DFT results

* monoclinic Co2F6Fe (space group C2/m): r²SCAN+U average volume per atom 11.7 Å^3/atom
* orthorhombic BiLiO4Zn (space group Imma): r²SCAN average volume per atom 12.3 Å^3/atom
* monoclinic BeH6Na4 (space group Cc): r²SCAN average volume per atom 14.1 Å^3/atom
* orthorhombic Cs2HgPb (space group Cmcm): r²SCAN average volume per atom 48.0 Å^3/atom
* rhombohedral Ca4CeN8Np3 (space group R-3m): r²SCAN average volume per atom 15.3 Å^3/atom
* monoclinic Cs2PaS4Y (space group P2/m): r²SCAN+rVV10 average volume per atom 29.0 Å^3/atom
* trigonal O6ScUY (space group P-31c): r²SCAN average volume per atom 13.9 Å^3/atom
* monoclinic C23H12OS2 (space group C2): r²SCAN+rVV10 average volume per atom 10.1 Å^3/atom; vs measured: volume 10.74 Å³/atom (292 K, diffraction)
* triclinic AgBaF6Pd (space group P1): r²SCAN average volume per atom 14.2 Å^3/atom
* monoclinic Cl6HgKNi (space group C2): r²SCAN+U+rVV10 average volume per atom 27.0 Å^3/atom
* tetragonal CaMgSe2 (space group P4/mmm): r²SCAN average volume per atom 23.5 Å^3/atom
* cubic Br6Cs2NaV (space group Fm-3m): r²SCAN+U+rVV10 average volume per atom 31.7 Å^3/atom
* orthorhombic Pa2Se7Sn2 (space group Imm2): r²SCAN+rVV10 average volume per atom 25.1 Å^3/atom
* C6H15Cl2N (space group P-1): r²SCAN+rVV10 average volume per atom 9.1 Å^3/atom
* monoclinic GeLi2OS3Yb (space group Cm): r²SCAN average volume per atom 17.6 Å^3/atom
* orthorhombic InPdSn (space group Fmmm): r²SCAN average volume per atom 20.6 Å^3/atom
* monoclinic IrLaY (space group C2/m): r²SCAN average volume per atom 26.9 Å^3/atom
* La2Au3Zn2 (space group Cmcm): r²SCAN average volume per atom 22.6 Å^3/atom
* tetragonal BiBrSr4Te2 (space group I4/mmm): r²SCAN+rVV10 average volume per atom 36.8 Å^3/atom
* orthorhombic As3Cu11 (space group Amm2): r²SCAN average volume per atom 12.6 Å^3/atom
* rhombohedral GeNb6Ta (space group R-3m): r²SCAN average volume per atom 17.6 Å^3/atom
* tetragonal In8MgSr2 (space group P4/mmm): r²SCAN average volume per atom 27.8 Å^3/atom
* tetragonal BrCs2I5Zr (space group I4mm): r²SCAN+rVV10 average volume per atom 42.2 Å^3/atom
* Ca3SmSb3 (space group Cc): r²SCAN+rVV10 average volume per atom 29.9 Å^3/atom